trigonal Li₂F in P3̄m1, trigonal was studied in PBEsol, where its bulk modulus equals 34 GPa.
Within Stillinger-Weber (force field), monoclinic ordered Cd₀.₇₅Hg₀.₂₅Te in Pm, monoclinic is found to have a volume of 33.9 Å³/atom.
Within PBE+D3(BJ), orthorhombic ordered W₀.₇₅Mo₀.₂₅Se₁.₅Te₀.₅ in Pmm2, orthorhombic is found to have a lattice constant a of 3.336 Å, a lattice constant b of 13.09 Å, a lattice constant c of 5.769 Å, a density of 9.074 g/cm³, a mean distance to the nearest neighbour of 2.565 Å and a shortest distance from W to its first shell of neighbours of 2.530 Å.
monoclinic Ge₂SiN₄ in P2₁/m, monoclinic (-0.75% (001) biaxial strain) was studied in LDA, where its calculated band gap equals 3.57 eV.
Within PBEsol, a freestanding sheet of arsenic (As) is found to have an electron affinity of 3.84 eV.
tetragonal ordered Ba₀.₅Sr₀.₅TiO₃ in P4/mmm, tetragonal was studied in PBEsol (remark: doubtful: it includes the strain energy of another functional's geometry), where its formation energy equals -3.25 eV/atom.
Within LDA, β-indium monoselenide in P6₃/mmc, hexagonal is found to have a volume of 28.1 Å³/atom.
cubic ordered Ba₀.₅Sr₀.₅HfO₃ in Fm3̄m, cubic was studied in PET-MAD-S 1.6 (machine-learned potential), where its volume equals 14.3 Å³/atom.
rhombohedral Hf₄TiC₂N₃ in R3m, rhombohedral was studied in r2SCAN, where its volume equals 11.6 Å³/atom.
tetragonal lutetium nickel borocarbide (LuNi₂B₂C) in I4/mmm, tetragonal (6 GPa) was studied in optB86b-vdW, where its calculated band gap equals 0.00 eV. Experimentally, LuNi2B2C (I4/mmm) at ambient pressure has a band gap of 0 eV (a metal, no gap).
cubic cobalt monosilicide (CoSi) in Fm3̄m, cubic was studied in SevenNet-l3i5 (machine-learned potential), where its volume equals 13.1 Å³/atom.
SbI3 in P63 (-2.4% uniaxial strain along [11-20]) was studied in rev-vdW-DF2, where its volume equals 40.6 Å³/atom. When unstrained SbI3 (R-3) is measured, the volume is 42.20 Å³/atom (diffraction).
Within PBEsol, hexagonal gadolinium oxysulfide in P3̄m1, trigonal (using the Nd₂O₂S cell parameters) is found to have a largest spin moment on one atom of 6.781 μB. In experiments on unstrained Gd2O2S (P-3m1), the ordered moment is 6.78 μB (powder, for Gd, 1.8 K, magnetisation plateau above 12 T).
Hf2GeTiO8 in P-42m was studied in PBE (remark: doubtful: it includes the strain energy of another functional's geometry), where its formation energy equals -2.99 eV/atom.
Within PBE, monoclinic Ir₂PdNiSi₄ in Pm, monoclinic is found to have a density of states within about 0.2 eV of the Fermi level of 0.261 states/eV per atom.
A sheet of ZrSn3S7Se was studied in PBE, where its mean distance to the nearest neighbour equals 2.568 Å, its height between the outermost atoms equals 3.124 Å, its lattice constant a equals 7.452 Å, its lattice constant b equals 12.92 Å and its mean distance from the Zr site to its 6 nearest neighbours equals 2.627 Å.